DFT results

CuAg3Cd2Ge2S2Te6 (space group P1), at 2 GPa by PBEsol -> volume 26.6 Å³/atom
Ru3Al2Si (space group #65), under biaxial strain of +3% in the (100) plane by r2SCAN -> volume 13.4 Å³/atom
CdPbSSe (space group R3m) by PBEsol -> volume 30.8 Å³/atom
Rb2LiPF6 (space group #225) by PET-MAD-S 1.6+D3(BJ) (machine-learned potential) -> volume 13.8 Å³/atom
CdPbO2 (space group #25), 8 GPa by r2SCAN+D3(BJ) -> volume 14.4 Å³/atom
Cd3In (space group Pm-3m) by WC -> volume 22.1 Å³/atom
GeWSSe3 (space group #6) by r2SCAN+rVV10 -> volume 22.3 Å³/atom
CuAl2-type Ta2Ni (space group I4/mcm) by PET-OMat-S (machine-learned potential) -> volume 15.6 Å³/atom; vs experiment: volume = 15.69 Å³/atom (diffraction)
2H-CuCrO2, under biaxial strain of -0.75% in the (0001) plane by rigid-ion Morse (force field) -> volume 11.1 Å³/atom; vs experiment: unstrained CuCrO2 (P63/mmc): volume = 10.92 Å³/atom (diffraction)
ZrPdSi (space group P63mc) by LDA -> volume 16.4 Å³/atom
C13H6F3I2N (space group P212121), at 6 GPa by HSE06+D3 -> volume 10.8 Å³/atom; vs experiment: C13H6F3I2N (P212121) at ambient pressure: volume = 13.91 Å³/atom (120 K, diffraction)
RuNiCu5Al (space group Pmm2) by SG4 -> volume 11.8 Å³/atom
CH7P7S4 (space group #7) by r2SCAN+D3(BJ) -> volume 17.8 Å³/atom
GeTiO3 (space group #99), 16 GPa by r2SCAN -> volume 10.9 Å³/atom
Sb6AlN3As4 (space group #160) by PBEsol -> volume 20.6 Å³/atom
Ca4ZnCu5Al2 (space group #38) by PET-OMAD-S (machine-learned potential) -> volume 17.9 Å³/atom
NaBeAs (space group #194), under biaxial strain of -1% in the (10-10) plane by PET-OMAD-S (machine-learned potential) -> volume 18.3 Å³/atom; vs experiment: unstrained NaBeAs (P63/mmc): volume = 18.85 Å³/atom (diffraction)
ZrRu3N4 (space group #65), 3 GPa by MACE-MPA-0 (machine-learned potential) -> volume 10.4 Å³/atom
RhNiPt2Al4 (space group #44) by PBEsol -> volume 13.4 Å³/atom
PuFe2 (space group #194) by r2SCAN (remark: doubtful: the cells may be in different spin or electronic states, so their differences needn't come from the stated change) -> volume 13.0 Å³/atom
Cu4In2Al2S6TeSe (space group #1), 2 GPa by MACE-MPA-0 (machine-learned potential) -> volume 21.1 Å³/atom
MgIrRhAl (space group #216), under biaxial strain of +2% in the (001) plane by r2SCAN -> volume 14.2 Å³/atom
CuIn3 (space group #221) by PET-OMat-S (machine-learned potential) -> volume 22.4 Å³/atom
MgHg4S5 (space group #186) by r2SCAN -> volume 25.5 Å³/atom